Calculated properties

As measured, Bi2S3 (Pnma) has a volume of 25.35 Å³/atom (diffraction). With r2SCAN+D4, we obtain for monoclinic bismuth trisulfide (P2$_{1}$/m, No. 11) a volume per atom of 28.3 Å³ per atom. In the lab, CuO (C2/c) shows a volume of 10.13 Å³/atom (diffraction). With r2SCAN+U, we obtain for tetragonal copper(II) oxide (P4/mbm, No. 127) a volume per atom of 10.2 Å³ per atom. With r2SCAN+rVV10, we obtain for monoclinic barium iodate (C2/c, No. 15) a volume per atom of 17.9 Å³ per atom. In the lab, HfN (Fm-3m) shows a volume of 11.53 Å³/atom (diffraction). With r2SCAN meta-GGA, we obtain for HfN (P63/mmc) a volume per atom of 11.6 Å³ per atom. With r2SCAN meta-GGA, we obtain for inverse spinel magnesium indate (Imma, No. 74) a volume per atom of 12.5 Å³ per atom. Measurements on Fe2O3 (R-3c) find a volume of 10.06 Å³/atom (diffraction). With HSE06 hybrid DFT, we obtain for monoclinic iron sesquioxide (C2/m, No. 12) a volume per atom of 11.8 Å³ per atom. Calculations on hexagonal NbRbSe$_{2}$ (P6$_{3}$/mmc, No. 194) with r2SCAN+rVV10 yield a volume per atom of 23.7 Å³ per atom. With HSE06 hybrid DFT, we obtain for Pb2HfTiO6 (R3) a volume per atom of 19.1 Å³ per atom. Calculations on rhombohedral BiO$_{2}$Tl (R3m, No. 160) with rev-vdW-DF2 yield a volume per atom of 18.4 Å³ per atom. With r2SCAN+D4, we obtain for orthorhombic S$_{2}$Sb$_{2}$Te (Pnma, No. 62) a volume per atom of 27.9 Å³ per atom. With r2SCAN+rVV10, we obtain for rhombohedral MoNS (R-3m, No. 166) a volume per atom of 13.6 Å³ per atom. With r2SCAN meta-GGA, we obtain for cubic BaInKMoO$_{6}$ (F-43m, No. 216) a volume per atom of 13.6 Å³ per atom.